Calculated properties

According to r2SCAN+rVV10, BaY2ZnO5 (Pnma) has a bulk modulus of 142 GPa.

At the r²SCAN level, Li2PtO2 (Immm) shows an energy of formation of -1.47 eV per atom.

According to r²SCAN, a Mg$_{3}$Ir$_{2}$P$_{2}$(021) slab (Cmcm, no. 63) has a surface energy of 1.22 J/m².

According to r²SCAN, YSc$_{4}$Zr (Amm2, no. 38) (remark: the magnetic order is undecided) has a net moment of 0.00 μB per atom.

According to r2SCAN+DMFT at 600 K with a fixed double counting, Tc$_{8}$Rh (I4/mmm, no. 139) has a resistivity's change with a tenth of the assumed scattering rate of 84 %.

At the HSE06 level, TaNb$_{2}$O$_{6}$ (P2$_{1}$/c, no. 14) (remark: without LO-TO splitting) shows a top optical phonon of 832 cm⁻¹.

At the r2SCAN+rVV10 level, MgPd$_{2}$ (Cmcm, no. 63) shows a density of 8.61 g/cm³, an energy above competing phases of 36 meV/atom, a cohesive energy of 4.10 eV/atom and a states at Fermi level of 0.33 per eV per atom.

At the r²SCAN level, ScCu$_{2}$P$_{2}$ (P$\bar{3}$m1, no. 164) shows a density of 5.05 g/cm³, an energy above competing phases of -21 meV/atom, a cohesive energy of 4.49 eV/atom and a states at Fermi level of 0.41 per eV per atom.

According to Boltzmann transport at a constant relaxation time (r2SCAN's bands fitted to HSE06's, with spin-orbit coupling), CdZnGe2P4 (I-4) (temperature: 600, bands: hse06, doping: 20) has a Seebeck coefficient with 10²⁰ holes per cm³ at 600 K from the bands alone of 235 μV/K, a conductivity mass with 10²⁰ holes per cm³ at 600 K of 0.52 mₑ, a complexity factor with 10²⁰ holes per cm³ at 600 K of 4.4, a peak power factor with holes at 600 K for 10 fs of 41.9 μW/(cm K²), a peak power factor with holes at 600 K for 10 fs along the best axis of 44.2 μW/(cm K²) and a ratio of the best axis's peak power factor with holes at 600 K to the worst axis's at that doping of 1.1.

According to r2SCAN, with independent particles, L21 Fe$_{2}$TiGa (gap: HSE06, wavelength: 365, period: 100, width: 30, height: 150) has a film's refractive index n at 365 nm of 3.26 and a film's extinction coefficient k at 365 nm of 3.12.

At the perturbation theory (r2SCAN) level, CaBeSi$_{2}$As$_{4}$ (I$\bar{4}$, no. 82) shows an electronic permittivity, as AMSET was given it of 9.8.

At the a photodiode's simulation (drift-diffusion, with HSE06's gap and AMSET on r2SCAN's bands) level, Hg$_{3}$HfTe$_{2}$Cl$_{6}$ (P2$_{1}$/c, no. 14) shows a photodiode bandwidth of 0.37 GHz, a bandwidth-efficiency product of 0.37 GHz, a saturation current density of 46.4 A/cm² and a quantum efficiency at 266 nm of 100 %.

At the phonons alone in r2SCAN, at 300 K level, TiV5C6 (C2/m) shows a mean free path of electrons at 300 K in r2SCAN, with any correction for spin-orbit coupling of 2.1 nm and a phonon-limited resistivity at 300 K in r2SCAN, with any correction for spin-orbit coupling of 45.08 μΩ cm.

At the r2SCAN+U level, a chromia(01$\bar{1}$2) slab (R$\bar{3}$c, no. 167) shows an ionization potential of 5.43 eV.

At the r²SCAN level, SrTm$_{2}$O$_{4}$ (Pnma, no. 62) shows a volume of 14.0 Å³ per atom. In experiments on it, the volume is 14.26 Å³/atom (diffraction).

At the r²SCAN level, KAg3Zn2 (Cmcm) shows a shear modulus of 19 GPa and a Young's modulus of 50 GPa.

According to r²SCAN, magnesium orthogermanate (Fd$\bar{3}$m, no. 227) has a density of 4.39 g/cm³, an energy above competing phases of -18 meV/atom and a cohesive energy of 5.23 eV/atom. When it is measured, the density is 4.389 g/cm³ (spinel, single crystal, 298 K).

At the spin-polarised G0W0@HSE06 level, bunsenite (nickel oxide) (start: HSE06) shows a margin from the conduction edge up to the lowest empty d level by G0W0 from HSE06 of 0.54 eV.

At the perturbation theory (r2SCAN) level, Mg$_{4}$TeSe$_{3}$ (R3m, no. 160) shows an electronic permittivity, as AMSET was given it of 4.5.

According to HSE06+D3, Bi$_{10}$Te$_{3}$ (R$\bar{3}$m, no. 166) has a density of 9.58 g/cm³ and an energy above competing phases of 2 meV/atom.

At the r²SCAN level, SrNi2As2 (I4/mmm) shows a density of 6.50 g/cm³, an energy above competing phases of -10 meV/atom, a cohesive energy of 4.09 eV/atom and a states at Fermi level of 0.63 per eV per atom.

At the an independent-particle absorption spectrum (r2SCAN+U, shifted to HSE06's gap) level, Ca$_{2}$V$_{3}$O$_{8}$ (C2/m, no. 12) (gap: HSE06, wavelength: 589, thickness: 50) shows a calculated height of the onset of absorption above the band gap of 0.32 eV, a refractive index at 589 nm of 2.22 and a birefringence at 589 nm of 0.413.

At the r2SCAN+rVV10 level, Ag$_{2}$GaBO$_{4}$ (I$\bar{4}$, no. 82) shows an energy of formation of -1.51 eV per atom.

According to r2SCAN, with independent particles, CsCl-type TiCo has a film's extinction coefficient k at 193 nm of 2.21, a film's refractive index n at 193 nm of 0.78 and a thickness for an optical density of 3 at 193 nm of 52 nm.